Q: What does DFT-HSE06 give for KIrTe2 (P-3m1)?
A: The electron band mass is 0.29 m_0.

Task: estimate the M05 result for β-NaFeO2-type MgSiN₂ (+2.4% strain along [100], no Poisson relaxation).
Answer: calculated E_g^dir 7.091 eV
As measured, MgSiN2 (Pna21) has a smallest direct gap of 6.35 eV (film, optical transmittance).

Task: estimate the DFT-PBEsol result for scheelite SrWO4 (I41/a) (+0.8% uniaxial strain along [110]).
Answer: atomic volume 14.5 Å³/atom

Q: What does TPSS give for Mo₅Si (Cmmm)?
A: The DOS within ~0.4 eV of E_F is 0.789 states/eV per atom.

Q: What does DFT (LDA) give for Zr3Ti3Te4 (Amm2)?
A: The atomic volume is 22.6 Å³/atom.

Q: What does DFT (LDA) give for Na₃Ir₃SeS₅ (Cm) (remark: doubtful: it includes the strain energy of another functional's geometry)?
A: The formation energy from the elements is -0.78 eV atom⁻¹.

Task: estimate the MACE-MPA-0 (machine-learned potential) result for ZrAuCuSn (F-43m).
Answer: formation energy from the elements -0.22 eV atom⁻¹

Task: estimate the HSE06+BSE result for CaWO4 (I41/a) (+3% uniaxial strain along [001]).
Answer: binding energy of the lowest zero-momentum exciton 1.561 eV, energy of the lowest optically active exciton 4.647 eV and n(589 nm) with excitonic effects 2.006
When unstrained CaWO4 (scheelite, I41/a) is measured, the refractive index is 1.918 (at 589 nm).

Task: estimate the DFT-HSE06 result for Ba₂NiSeO₆ (Fm-3m) (remark: not the ground state).
Answer: magnetization M 0.20 Bohr magnetons per atom

Task: estimate the DFT-PBEsol result for BeCd3O4 (I-42m).
Answer: G_Hill 32.45 GPa, E_VRH 89.72 GPa, second-order elastic constant C11 159.2 GPa, second-order elastic constant C12 113.6 GPa and second-order elastic constant C13 113.8 GPa

Q: What does DFT-r2SCAN give for HfGaAl (Imma)?
A: The formation energy from the elements is -0.49 eV atom⁻¹.

Q: What does DFT-PBEsol give for In2GaSb3 (I-4m2)?
A: The G_Hill is 22.87 GPa, the E_VRH is 58.71 GPa, the second-order elastic constant C11 is 79.05 GPa, the second-order elastic constant C12 is 21.27 GPa, the second-order elastic constant C13 is 34.80 GPa and the second-order elastic constant C33 is 66.61 GPa.

Q: What does PET-MAD-S 1.6 (machine-learned potential) give for MgPdInSn (P3m1) (remark: without LO-TO splitting)?
A: The highest-frequency Γ mode without LO–TO splitting is 226 cm-1.

Q: What does DFT (LDA) give for Ga2Al3As5 (I-4m2)?
A: The atomic volume is 22.3 Å³/atom.

Task: estimate the DFT-r2SCAN result for CaPt2B2C (I4/mmm).
Answer: atomic volume 12.9 Å³/atom

Task: estimate the MACE-MPA-0 (machine-learned potential) result for Zr4CoCu (Cmmm).
Answer: softest optical mode frequency at q = 0 (negative if unstable) 13.81 cm-1

Task: estimate the B3PW91 result for LaWN₃ (P2₁/m).
Answer: calculated VBM–CBM gap 3.05 eV
Measurements on LaWN3 (R3c) find a band gap of 1.2 eV (powder).

Task: estimate the DFT-r2SCAN result for W₃P₂N (R32).
Answer: formation energy from the elements -0.10 eV atom⁻¹

Task: estimate the DFT-HSE06 result for ordered K₀.₅Na₀.₅CuSe (P-3m1).
Answer: atomic volume 22.4 Å³/atom

Q: What does WC give for CaCdCu4 (F-43m)?
A: The formation energy from the elements is -0.15 eV atom⁻¹.

Q: What does AM05 give for CaMo₂O₄ (I4₁/amd) (+1.2% strain applied along the [100] axis)?
A: The largest atomic spin magnetic moment is 1.548 Bohr magnetons.

Task: estimate the DFT-PBEsol result for BeTe (Fm-3m).
Answer: formation energy from the elements 0.08 eV atom⁻¹

Q: What does SCAN give for HfZrSb (C2/c)?
A: The DOS within ~0.4 eV of E_F is 0.623 states/eV per atom.

Task: estimate the DFT-r2SCAN result for BaPtZnAl₂ (I4mm).
Answer: basal-plane resistivity due to electron-phonon scattering at 300 K 34.81 micro-ohm cm, c-axis ρ_e-ph at 300 K 69.60 micro-ohm cm, electron-phonon mass enhancement parameter λ 1.006 and electron mean free path at 300 K 3.428 nm